Computed values

potassium pentaselenide (K₂Se₅) in C2/m
functional: DFT (r2SCAN)
atomic volume: 29.2 A^3/atom

Mo₂Ir₃Co₃ intermetallic in Pm, +1.5% strain applied along the [100] axis
functional: PET-OMat-S (machine-learned potential)
atomic volume: 13.3 A^3/atom

Ga₃Se₂S in P3m1, -0.75% (0001) biaxial strain
functional: r2SCAN+D3(BJ)
atomic volume: 23.2 A^3/atom

Y2Sc2InN5 in C2
functional: MACE-MPA-0 (machine-learned potential)
atomic volume: 13.1 A^3/atom

rubidium thulium oxide (RbTmO₂) in R-3m
functional: DFT (PBEsol)
atomic volume: 16.3 A^3/atom
experiment: volume = 16.57 Å³/atom (diffraction)

barium calcium lead oxide (Ba₃CaPb₂O₉) in P-3m1
functional: DFT (r2SCAN)
atomic volume: 16.2 A^3/atom

C₂₆H₁₆S₂ in P2₁/c
functional: SevenNet-0+D3(BJ) (machine-learned potential)
atomic volume: 9.9 A^3/atom
experiment: volume = 10.86 Å³/atom (293 K, diffraction)

SrCu₂SiTe₄ in I222
functional: DFT (r2SCAN)
atomic volume: 29.7 A^3/atom